{"formula": "cubic boron phosphide", "xc": "DFT (PBEsol)", "average volume per atom [Å³ per atom]": 11.6, "expt.": "volume = 11.68 Å³/atom (diffraction)"}
{"formula": "ScGa3N4", "sg": "P-6m2", "case": "at p = 6 GPa", "xc": "DFT (PBE)", "average volume per atom [Å³ per atom]": 11.5}
{"formula": "Ag2Ga2SeTe3", "sg": "Pmm2", "case": "at p = 4.5 GPa", "xc": "DFT (PBEsol)", "average volume per atom [Å³ per atom]": 21.6}
{"formula": "YSc2N3", "sg": "I4/mmm", "case": "+2.4% biaxial strain parallel to (001)", "xc": "PET-OMat-S (machine-learned potential)", "average volume per atom [Å³ per atom]": 13.1}
{"formula": "HfZr3S8", "sg": "P1", "case": "uniaxial [100] strain of -0.8%", "xc": "CHGNet 0.3.0 (machine-learned potential)", "average volume per atom [Å³ per atom]": 20.6}
{"formula": "InGaAl2P4", "sg": "R3m", "case": "-3% biaxial strain in the (0001) plane", "xc": "DFT (PBE)", "average volume per atom [Å³ per atom]": 21.2}
{"formula": "AlInN2", "sg": "Cm", "xc": "MACE-MPA-0 (machine-learned potential)", "average volume per atom [Å³ per atom]": 13.1}
{"formula": "B2 nickel monosilicide", "sg": "Pm-3m", "xc": "DFT (PBEsol)", "average volume per atom [Å³ per atom]": 11.1, "expt.": "NiSi (Pnma): volume = 12.09 Å³/atom (diffraction)"}